| formula | symmetry | case | measured | method | remark | result |
|---|---|---|---|---|---|---|
| Zr3MoSi2 | #26 | neutral vacant Zr site (Va_{Zr}) (site 3 of 3), relative to the pure elements, supercell of 24 atoms | - | r2SCAN | - | energy of formation 3.4 eV |
| ZrAl3 | #12 | substitutional Hf impurity at the Zr site (Hf_{Zr}), 1 in every 8 substituted | - | r2SCAN | - | a-axis length 5.645 Å; lattice constant b 5.647 Å; lattice parameter c 9.059 Å; average distance from the impurity site to the 12 nearest atoms 2.891 Å; volumetric strain based on volume per atom -0.281 % |
| (110)-oriented MgTbNi surface | #63 | film 10.4 angstroms in thickness | - | PBEsol | - | DOS within ~0.2 eV of EF 3.028 states/eV per atom; spin polarization near the Fermi level -75.37 %; maximum site-projected spin moment 5.910 Bohr magnetons |
| MgCdZn2Te4 | #38 | - | - | HSE06 | - | calculated largest spacing between adjacent energy levels near the Fermi level 2.071 eV; calculated energy gap between occupied and unoccupied states 2.071 eV |
| PbCd3S4 | Cm | - | - | N12 | - | hole effective mass (harmonic mean over directions) 1.029 m_e |
| MgCd3Zn2O6 | #6 | neutral vacant Cd site (Va_{Cd}) (site 3 of 3), supercell of 24 atoms | - | HISS | doubtful | calculated largest spacing between adjacent energy levels near the Fermi level 1.646 eV |
| (001)-oriented MgZn3O4 surface | #12 | film 11.1 angstroms in thickness | Mg0.25Zn0.75O (alloy, wurtzite, P63mc): band gap 3.8 eV (film, 300 K, optical absorption) | HSEsol | - | calculated minimum direct band gap 3.208 eV |
| Nb3Mo4 | #148 | - | - | MACE-MPA-0 (machine-learned potential) | - | Hill shear modulus 78.13 GPa; Young's modulus (Voigt–Reuss–Hill average) 213.4 GPa; stiffness matrix element C11 363.8 GPa; stiffness matrix element C12 195.5 GPa; stiffness matrix element C13 234.6 GPa; stiffness matrix element C33 324.8 GPa |
| BaSr3SnS5 | #8 | - | - | HSE06 | - | median optical transition energy 5.460 eV |
| NaCaIrH6 | F-43m | neutral Na vacancy, 72-atom cell | - | r2SCAN | - | net spin magnetization integrated over the cell 1 Bohr magnetons; maximum site-projected spin moment 0.095 Bohr magnetons |
| WMo11 | #71 | - | - | r2SCAN | - | DOS within ~0.4 eV of EF 0.585 states/eV per atom |
| La8AsSe4S3 | #166 | substitutional Sr impurity at the La site (Sr_{La}) (next to 3 S and 3 Se), 1 in every 16 substituted | - | rMS-RPBEl | - | substitutional energy 0.2 eV |